First-principles data

compound, space group, case, functional, remark, result, experiment
Sr2Mn2OSe2F2, "I4/mmm, #139", "S atom occupying a Se lattice site, 1/8 substitution", r2SCAN+rVV10, -, computed widest band gap in the vicinity of the Fermi level 1.401 eV; computed energy of the lowest unoccupied state relative to the highest occupied state 1.401 eV, -
PbSn2Se2Te, "P3m1, #156", -, r2SCAN+rVV10, -, computed widest band gap in the vicinity of the Fermi level 0.281 eV; computed energy of the lowest unoccupied state relative to the highest occupied state 0.281 eV, -
Ca4Hf4O11, Pm, -, r²SCAN, -, computed widest band gap in the vicinity of the Fermi level 2.882 eV; computed energy of the lowest unoccupied state relative to the highest occupied state 0.928 eV, -
InAlPAs, "P-4m2, #115", "neutral Al on the P site, 32 atoms/cell", HSE06, -, computed widest band gap in the vicinity of the Fermi level 0.743 eV; computed energy of the lowest unoccupied state relative to the highest occupied state 0.000 eV, -
KNaC2, "Pnma, #62", "Sr atom occupying a K lattice site, 1/8 substitution", TM, -, computed widest band gap in the vicinity of the Fermi level 3.625 eV; computed energy of the lowest unoccupied state relative to the highest occupied state 0.000 eV, -
Ge4SeTe3, Pmc21, -, HSE06, -, computed widest band gap in the vicinity of the Fermi level 0.716 eV; computed energy of the lowest unoccupied state relative to the highest occupied state 0.716 eV, -
KBO2, R-3c, "Si substituting for B, 1 in 12", HSE06, -, computed widest band gap in the vicinity of the Fermi level 3.656 eV; computed energy of the lowest unoccupied state relative to the highest occupied state 1.793 eV; total spin magnetic moment of the cell 1 μB; maximum local spin moment 0.064 μB, -
ZnIn3AsSe4, "P1, #1", -, RS-DDH+SOC, -, computed widest band gap in the vicinity of the Fermi level 1.586 eV; computed energy of the lowest unoccupied state relative to the highest occupied state 1.586 eV, -
InAl3P3As, "Pmm2, #25", "Ge atom occupying a P lattice site (site 3 of 3), 1/12 substitution", TASK, -, computed widest band gap in the vicinity of the Fermi level 1.954 eV; computed energy of the lowest unoccupied state relative to the highest occupied state 0.000 eV, -
Zn6S3Se2Te, "P3m1, #156", -, r²SCAN, -, computed widest band gap in the vicinity of the Fermi level 0.751 eV; computed energy of the lowest unoccupied state relative to the highest occupied state 0.751 eV, -
LuAl3C3, "P6_3/mmc, #194", -, HSE12, -, computed widest band gap in the vicinity of the Fermi level 0.950 eV; computed energy of the lowest unoccupied state relative to the highest occupied state 0.950 eV, -
Pb8Se3Te5, "P-4m2, #115", "Au atom occupying a Pb lattice site (site 1 of 4), 1/16 substitution", rMS-RPBEl, -, computed widest band gap in the vicinity of the Fermi level 0.381 eV; computed energy of the lowest unoccupied state relative to the highest occupied state 0.000 eV, -
AlH3, "Cmcm, #63", -, B3PW91, -, computed widest band gap in the vicinity of the Fermi level 4.476 eV; computed energy of the lowest unoccupied state relative to the highest occupied state 4.476 eV, "AlH3 (R-3c): optical gap = 3.72 eV (powder, UV-vis diffuse reflectance absorption edge)"
PbBrI, "R-3m, #166", "neutral Br interstitial, 24 atoms/cell", DD-RSH-CAM, -, computed widest band gap in the vicinity of the Fermi level 3.045 eV; total spin magnetic moment of the cell 1 μB; maximum local spin moment 0.170 μB, -
HgZn4S5, I-4, "neutral Zn interstitial, 40-atom cell", PBEsol+D3(BJ), -, computed widest band gap in the vicinity of the Fermi level 1.060 eV; computed energy of the lowest unoccupied state relative to the highest occupied state 0.491 eV, -
KCdN3O6, "R3, #146", -, HSE06, -, computed widest band gap in the vicinity of the Fermi level 4.149 eV; computed energy of the lowest unoccupied state relative to the highest occupied state 4.149 eV, -
SrBi2O6, "P-31m, #162", "vanadium atom occupying a Bi lattice site, 1/6 substitution", WC, -, computed widest band gap in the vicinity of the Fermi level 1.455 eV; computed energy of the lowest unoccupied state relative to the highest occupied state 1.455 eV, undoped SrBi2O6 (P-31m): optical gap = 2.0 eV (diffuse reflectance)
SrCaO2, P4/mmm, -, HSE06, -, computed widest band gap in the vicinity of the Fermi level 4.938 eV; computed energy of the lowest unoccupied state relative to the highest occupied state 4.938 eV, -
monoclinic GaTe, -, -, mTASK, -, computed widest band gap in the vicinity of the Fermi level 1.947 eV; computed energy of the lowest unoccupied state relative to the highest occupied state 1.947 eV, band gap = 1.66 eV (298 K)
Mg3CdZn4S8, "Cm, #8", "neutral S vacancy (site 8 of 8), 32 atoms/cell", HSE06, -, computed widest band gap in the vicinity of the Fermi level 2.454 eV; computed energy of the lowest unoccupied state relative to the highest occupied state 2.454 eV, -
AlOCl, -, "neutral Cl vacancy in a sheet, 24 atoms/cell", HISS, doubtful, computed widest band gap in the vicinity of the Fermi level 2.804 eV, -
Ba3SiO, Imma, "N substituting for Si, 1 in 6", PBEsol, -, computed widest band gap in the vicinity of the Fermi level 0.301 eV; computed energy of the lowest unoccupied state relative to the highest occupied state 0.000 eV, "undoped Ba3SiO (orthorhombic inverse perovskite, Pnma): band gap = 0.62 eV (ceramic, 300 K, diffuse reflectance)"
Ti2Pt2GaSb, "I-42d, #122", "vanadium atom occupying a Ti lattice site, 1/8 substitution", PBEsol, doubtful, computed widest band gap in the vicinity of the Fermi level 0.364 eV, -
Ba3InS4Cl, "I4/mcm, #140", "neutral In vacancy, 36 atoms/cell", r2SCAN+D4, doubtful, computed widest band gap in the vicinity of the Fermi level 1.453 eV, -